## marcasite-type OsP2 (space group Pnnm), -1% uniaxial strain along [100]
LDA results
cell volume per atom: 14 A^3/atom
experimental value: unstrained OsP2 (Pnnm): volume 14.64 Å³/atom (diffraction)